Simulation summary

Crystal  Symmetry  Case  Theory  Remark  Result  measured
YCuGa  No. 12  fixed YAgGa cell  r²SCAN  -  density of electronic states g(E) within roughly 0.2 eV on either side of the Fermi level 0.470 states/eV per atom; Voigt–Reuss–Hill shear modulus 37.37 GPa; Young's modulus (Voigt–Reuss–Hill average) 90.35 GPa; isotropic Poisson ratio (VRH) 0.209; longitudinal sound velocity v_l (polycrystalline) 4.166 km s⁻¹; shear sound speed (polycrystalline) 2.527 km s⁻¹  -
Mo2Co5Rh  No. 38  +3% (010) biaxial strain  GGA-PBEsol  -  lattice parameter a 4.205 Å; unit cell dimension b 5.050 Å; unit-cell edge length c 9.093 Å; density ρ 10.14 g/cm³; mean NN distance 2.505 Å; minimum first-shell coordination distance d_min of Mo 2.508 Å  -
AuCu  No. 221  -1.2% (001) biaxial strain  r²SCAN  doubtful: the k-mesh, or the interpolation on it, may be too coarse  E_strain -2.208 meV/atom  -
Ga2Al4As3Sb3  No. 156  -  CAM-B3LYP  -  optical absorption threshold at 10 per micron 4.415 eV; reflectivity at 589 nm 21.50 %; n at 589 nm 2.729; extinction coefficient k at 589 nm 0.000; n at 193 nm 4.179; extinction coefficient k at 193 nm 1.863  -
Zr4InBi  Cmmm  +3% biaxial strain in the (100) plane  r²SCAN  -  maximum distance from Zr to its first-shell neighbors 3.418 Å; lattice strain perpendicular to the (100) planes -2.259 %  -
Co3NiAl2  Cm  -0.8% biaxial strain in the (100) plane  r²SCAN  -  calculated electronic band gap 0.00 eV  -
CrAsS4  No. 12  initial structure: C2  TASK  -  magnetic moment per atom 0.50 μ_B/atom  -
FeSn2  Fddd  -  SCAN+rVV10  -  density of electronic states g(E) within roughly 0.4 eV on either side of the Fermi level 0.501 states/eV per atom; near-E_F spin polarization -22.72 %; largest atomic spin magnetic moment 2.615 Bohr magnetons  FeSn2 (I4/mcm): ordered moment 1.7 μB (for Fe, at 5 K)
Ba4Zn3Al  No. 25  +2.25% shear, axes [100] and [001]  PET-OMAD-S (machine-learned potential)  -  E_strain 0.240 meV/atom; σ_shear 0.120 GPa  -
CoPd4In3  No. 10  +1.6% biaxial strain in (001), no Poisson relaxation  GGA-PBEsol  -  magnetic moment per atom 0.00 μ_B/atom  -
La4NiO8  No. 65  +0.5% [001] uniaxial strain  r²SCAN  -  calculated direct gap E_g,dir 0.952 eV  -
Ba2UZnO6  No. 225  +3% (001) biaxial strain  SevenNet-0 (machine-learned potential)  -  E_strain 9.570 meV/atom; average in-plane stress (tensile positive) 3.191 GPa  -